Simulation summary

rhombohedral MnCr₂GeS₆ (space group R3) (ordered R3 structure with 100% unlike-atom pairs) was studied in PET-OMat-S (machine-learned potential), where its mean atomic volume equals 17.4 Å³ per atom.

Within PBEsol, orthorhombic Ga₄PAsSb₂ (space group Amm2) (under an applied pressure of 1 GPa) is found to have a mean atomic volume of 24.4 Å³ per atom.

hexagonal YCuPb (space group P6₃/mmc) was studied in HSE12s+SOC, where its mean atomic volume equals 22.8 Å³ per atom.

tetragonal Ti₈Ge (space group I4/mmm) (under uniaxial strain of -1% in the [110] direction) was studied in GFN1-xTB (tight binding), where its mean atomic volume equals 17.2 Å³ per atom.

rhombohedral BaCrS₂O₈ (space group R3̄) was studied in PBEsol, where its mean atomic volume equals 12.7 Å³ per atom.

cubic Au₂CuSn (space group Fm3̄m) (under an applied pressure of 4 GPa) was studied in r²SCAN, where its mean atomic volume equals 17.1 Å³ per atom.

monoclinic S (sulfur) (space group P2₁/c) (under uniaxial strain of -2.4% in the [001] direction) was studied in HSE06+D3, where its mean atomic volume equals 27.6 Å³ per atom. When unstrained S (Fddd) is measured, the volume is 25.76 Å³/atom (298 K, diffraction).

NiAs-type IrSn (space group P6₃/mmc) (under an applied pressure of 3 GPa) was studied in HSE06, where its mean atomic volume equals 18.9 Å³ per atom. When IrSn (P63/mmc) at ambient pressure is measured, the volume is 19.05 Å³/atom (diffraction).

Within r²SCAN, tetragonal VNi₆Si (space group P4/mmm) (under uniaxial strain of +0.8% in the [100] direction) is found to have a mean atomic volume of 10.7 Å³ per atom.

orthorhombic Hf₅In (space group Cmmm) was studied in MS-PBEl, where its mean atomic volume equals 21.6 Å³ per atom.

Within r2SCAN+D3(BJ), rhombohedral PbZnTe₂ (space group R3m) ((0001)-plane biaxial strain: -2%) is found to have a mean atomic volume of 33.7 Å³ per atom.

Hf2AlO (space group P63/mmc) was studied in PBEsol+U, where its mean atomic volume equals 15.1 Å³ per atom.